First-principles data

r2SCAN meta-GGA run on Hg₂PoTe (P4/mmm, tetragonal), under uniaxial strain of +3% in the [110] direction (remark: without LO-TO splitting) finished: top zone-centre optical mode = 112 cm-1
r2SCAN meta-GGA run on intermetallic AgCd (Pm-3m, cubic), +0.75% equibiaxial strain in (001) (remark: without LO-TO splitting) finished: top zone-centre optical mode = 129 cm-1
r2SCAN meta-GGA run on zinc-blende AlAs (F-43m, cubic) (remark: without LO-TO splitting) finished: top zone-centre optical mode = 358 cm-1; vs expt.: highest zone-centre phonon = 363 cm⁻¹ (zinc blende, Raman)
DFT (PBEsol) run on intermetallic Ta₂Mo₅ (C2/m, monoclinic) (remark: without LO-TO splitting) finished: top zone-centre optical mode = 264 cm-1
PET-OMat-S (machine-learned potential) run on V9Cr4 (R-3m) (remark: without LO-TO splitting) finished: top zone-centre optical mode = 429 cm-1
DFT (PBEsol) run on Sr₂NiTaO₆ (strontium nickel tantalum oxide) (Fm-3m, cubic) (remark: without LO-TO splitting) finished: top zone-centre optical mode = 832 cm-1
HSE06 hybrid DFT run on intermetallic NbTa₄Mo (C2/m, monoclinic) (remark: without LO-TO splitting) finished: top zone-centre optical mode = 220 cm-1
SevenNet-0 (machine-learned potential) run on intermetallic NbNi₇ (Fm-3m, cubic) (remark: without LO-TO splitting) finished: top zone-centre optical mode = 279 cm-1
DFT-LDA run on intermetallic Au₇Pb (Fm-3m, cubic) (remark: without LO-TO splitting) finished: top zone-centre optical mode = 146 cm-1
MACE-MPA-0 (machine-learned potential) run on intermetallic MnGa₂Al₆ (P-62m, hexagonal) (remark: without LO-TO splitting) finished: top zone-centre optical mode = 298 cm-1
SevenNet-l3i5 (machine-learned potential) run on intermetallic W₄Ni (I4/m, tetragonal) (remark: without LO-TO splitting) finished: top zone-centre optical mode = 197 cm-1
PET-OMat-S (machine-learned potential) run on La₃Sc₂In₂N₇ (lanthanum scandium indium nitride) (I4/mmm, tetragonal) (remark: without LO-TO splitting) finished: top zone-centre optical mode = 623 cm-1
MACE-MPA-0 (machine-learned potential) run on intermetallic ZrAg₅ (P4/mmm, tetragonal) (remark: without LO-TO splitting) finished: top zone-centre optical mode = 154 cm-1
PET-OMat-S (machine-learned potential) run on SrPdSn2 (Cmcm) (remark: without LO-TO splitting) finished: top zone-centre optical mode = 187 cm-1
SevenNet-0 (machine-learned potential) run on Al₂GeSe (I-42d, tetragonal) (remark: without LO-TO splitting) finished: top zone-centre optical mode = 305 cm-1
PET-OMat-S (machine-learned potential) run on intermetallic WCoNi₂Al₄ (P4/mmm, tetragonal) (remark: doubtful: it relaxed to a cell whose proportions differ from the given one's by over 8%; without LO-TO splitting) finished: top zone-centre optical mode = 365 cm-1